Simulation summary

formula & space group & case & functional & atomic volume [Å^3/atom] & experiment \\
\hline
Pb$_{4}$Fe$_{3}$O$_{8}$F & #123 & at 3 gigapascals & r2SCAN & 13.9 & - \\
V$_{3}$MnAl$_{2}$C$_{2}$ & #156 & - & PBEsol & 11.6 & - \\
Pd$_{6}$CoAl$_{2}$ & #69 & (001) biaxial strain, ε = +1% & PET-OMat-S (machine-learned potential) & 14.6 & - \\
thallium astatide & #225 & - & PBEsol+SOC & 42.1 & - \\
Ga$_{6}$PAs$_{5}$ & #8 & - & PBEsol & 22.2 & - \\
IrPt$_{5}$ & #12 & at 16 gigapascals & MS1 & 14.0 & - \\
Ti$_{2}$Mo$_{8}$AlNi & #2 & - & r2SCAN & 15.2 & - \\
C$_{4}$H$_{12}$I$_{6}$O$_{4}$Ta$_{2}$ & #2 & - & r2SCAN+D3(BJ)-ATM & 17.5 & - \\
ZrHfSe$_{2}$Te$_{2}$ & #10 & - & rVV10 & 28.8 & - \\
scandium disilicide & #141 & - & PBEsol & 17.0 & ScSi2 (P6/mmm): volume = 14.97 Å³/atom (diffraction) \\
Pb$_{2}$TaO$_{4}$ & #139 & - & LDA & 14.7 & - \\
Cu$_{2}$CaSiTe$_{4}$ & #121 & - & SCAN+rVV10 & 28.9 & - \\
PdSn & #62 & - & r2SCAN & 19.5 & volume = 18.74 Å³/atom (diffraction) \\
L11 PtCu & - & (10$\bar{1}$0) biaxial strain, ε = +1.6% & BLYP & 15.1 & - \\
CeAuGe & P63mc & -0.8% biaxial strain in the (11-20) plane & PET-OMat-S (machine-learned potential) & 22.7 & unstrained CeAuGe (P63mc): volume = 22.79 Å³/atom (diffraction) \\
GaAl$_{3}$N$_{2}$P$_{2}$ & #156 & (11$\bar{2}$0) biaxial strain, ε = -0.75% & OFR2 & 15.1 & - \\